C10H10O7 (P-1) / HSE06 hybrid DFT / computed smallest direct gap 4.70 eV / computed band gap with SOC 4.54 eV
La3Ag4Zn2 (C2/m) / r2SCAN meta-GGA / B_0 58 GPa
ordered Hf0.5Ti0.5Sb0.5P0.5 (P-3m1) / r2SCAN meta-GGA / interband ε_2 averaged over 800–2500 nm 35
pyrochlore Tl2Ge2O7 / r2SCAN meta-GGA / closest Ge–O contact distance 1.90 Å / closest Tl–O contact distance 2.15 Å
Sc2MgHfP4 (P2/m) / r2SCAN meta-GGA / imaginary part of the dielectric constant due to interband transitions at 0.5 eV 19 / imaginary part of the dielectric constant due to interband transitions at 0.75 eV 6.4 / imaginary part of the dielectric constant due to interband transitions at 1 eV 2.9 / imaginary part of the dielectric constant due to interband transitions at 1.25 eV 10 / imaginary part of the dielectric constant due to interband transitions at 1.5 eV 15 / imaginary part of the dielectric constant due to interband transitions at 2 eV 14
Fr2AgSbBr6 (Fm-3m) / r²SCAN+rVV10 shifted to the HSE06 gap / direct-transition absorption coefficient α(589 nm) 0.00 per μm / ideal solar cell efficiency for a 0.5 μm thick absorber with direct absorption only 4.6 %
LaYAs (I4/mmm) / r²SCAN+rVV10 / average volume of lanthanum atoms by Bader partitioning 25.1 Å3 / average volume of yttrium atoms by Bader partitioning 18.1 Å3 / average volume of arsenic atoms by Bader partitioning 33.7 Å3
CuZnGe2O6 (C2/c) / r²SCAN shifted to the HSE06 gap / static refractive index n(0) 1.83 / high-frequency dielectric constant 3.35 / refractive index n (λ = 589 nm) 1.86 / optical birefringence (λ → ∞) 0.061 / refractive-index anisotropy at 589 nm 0.066 / Abbe number (ν_d) 39
KGdTe2 (R-3m) / HSE06 hybrid DFT / computed band-gap energy 1.94 eV
LiYCoF6 (P42nm) / r²SCAN+U / atomic volume 12.7 A^3/atom
Tl2HgThBr6 (R3) / HSE06 hybrid DFT / computed band-gap energy 4.02 eV
SrCaZnSbAs (Cmc21) / r²SCAN+rVV10 shifted to the HSE06 gap / computed E_onset − E_g 0.13 eV / photon energy hν at the 10 per micron onset of direct absorption 2.10 eV / direct-transition absorption coefficient α(589 nm) 10 per μm / ideal solar cell efficiency for a 0.5 μm thick absorber with direct absorption only 26.8 %
Y6RhBi2 (P-62m) / r²SCAN+rVV10 / EFG tensor eigenvalue V_zz for Rh 11.4 ×10²¹ V/m² / η_Q(Rh) 0.00 / EFG tensor eigenvalue V_zz for Bi -6.72 ×10²¹ V/m² / η_Q(Bi) 0.00 / modulus of the bismuth nuclear quadrupole coupling e²Qq/h 68.6 MHz / highest-frequency Bi NQR line 11.4 MHz
InGaS3 (P61) / HSE06 hybrid DFT / computed band-gap energy 3.16 eV [lab value: band gap 2.73 eV (imaging spectroscopic ellipsometry)]
Y4NiAl3 (P4/mmm) / r2SCAN meta-GGA / closest Y–Ni contact distance 2.96 Å / closest Y–Al contact distance 3.11 Å
Ti3Pt2Au (P4/mmm) / r2SCAN meta-GGA / modulus of the Ti atomic spin moment with SO coupling 0.68 Bohr magnetons
Rb2Pb2PaS6 (C2/m) / r²SCAN+rVV10 / average volume of rubidium atoms by Bader partitioning 28.7 Å3 / average volume of lead atoms by Bader partitioning 23.5 Å3 / average volume of protactinium atoms by Bader partitioning 18.8 Å3 / average volume of sulfur atoms by Bader partitioning 33.0 Å3
RhAu8 (I4/mmm) / r2SCAN meta-GGA / worst-axis ρ_0λ 11.2 ×10⁻¹⁶ Ω m²
RhPt3In (Cmcm) / r2SCAN meta-GGA / plasma frequency ω_p 3.40 eV / rms band velocity at the Fermi level 3.11 ×10⁵ m/s / product of resistivity and mean free path 15.3 ×10⁻¹⁶ Ω m² / minimum plasma frequency 1.84 eV / largest principal plasma frequency 4.09 eV / best-axis ρλ 10.8 ×10⁻¹⁶ Ω m²
BaAgAu2Sn (I-4m2) / r2SCAN meta-GGA / EFG tensor eigenvalue V_zz for Ba 5.31 ×10²¹ V/m² / η_Q(Ba) 0.00 / modulus of the barium nuclear quadrupole coupling e²Qq/h 30.3 MHz / highest-frequency Ba NQR line 15.2 MHz / EFG tensor eigenvalue V_zz for Ag 4.58 ×10²¹ V/m² / η_Q(Ag) 0.00
SrGaP (Pnma) / r2SCAN meta-GGA / C44 30.1 GPa / C55 34.0 GPa / C66 43.0 GPa
La8RuIr2Pt (P2/m) / r2SCAN meta-GGA / Fermi-level DOS including spin-orbit effects 0.82 per eV per atom / E_coh with spin-orbit coupling 5.18 eV atom⁻¹
rock-salt ThAs / r²SCAN+rVV10 / mean net atomic charge of Th from Bader analysis 1.83 e / mean net atomic charge of As from Bader analysis -1.83 e
NiPdPtZn (I-4m2) / r2SCAN meta-GGA / closest Ni–Pd contact distance 2.63 Å / closest Ni–Pt contact distance 2.63 Å / closest Pd–Zn contact distance 2.63 Å
TiMoCr4 (F-43m) / r2SCAN meta-GGA / imaginary part of the dielectric constant due to interband transitions at 3 eV 26 / imaginary part of the dielectric constant due to interband transitions at 5 eV 11
Sc8CAs3S3 (R-3m) / r2SCAN meta-GGA / number of 4p electrons per arsenic atom in filled states 4.1 / E_F-referenced center of mass of the occupied As 4p partial DOS -3.26 eV / number of 3p electrons per sulfur atom in filled states 4.8 / E_F-referenced center of mass of the occupied S 3p partial DOS -5.30 eV
CaY3Al8 (R3m) / r2SCAN meta-GGA (remark: metallic, and in good metals electrons carry most of the heat) / bulk modulus divided by modulus of rigidity 1.31 / longitudinal sound velocity 6.70 km/s / S-wave velocity V_S 4.12 km/s / mean acoustic wave velocity 4.55 km/s / Debye temperature (Θ_D) 495 K / minimum lattice thermal conductivity 1.1 W/m·K
RaZnPH (P3m1) / r2SCAN meta-GGA / E above hull 0.0 meV atom⁻¹ / crystal binding energy relative to isolated atoms 2.90 eV atom⁻¹ / ρ_calc 6.45 g/cm^3 / heat of formation with spin-orbit effects included -0.734 eV atom⁻¹
Ca2Pt2Au (Immm) / r2SCAN meta-GGA / L* (CIELAB colour) 73 / CIELAB a* 2 / CIELAB b* 7 / CIE 1976 a,b chroma 8
K3Dy2HoSe6 (C2/m) / r²SCAN+rVV10 / atomic volume 28.3 A^3/atom
BaSm2Sc2O7 (P42/mnm) / r2SCAN meta-GGA / modulus of the scandium nuclear quadrupole coupling e²Qq/h 13.2 MHz / highest-frequency Sc NQR line 2.80 MHz
Ir3Pd (I4/mmm) / r2SCAN meta-GGA / EFG tensor eigenvalue V_zz for Pd -0.99 ×10²¹ V/m² / η_Q(Pd) 0.00 / modulus of the palladium nuclear quadrupole coupling e²Qq/h 15.8 MHz / highest-frequency Pd NQR line 4.73 MHz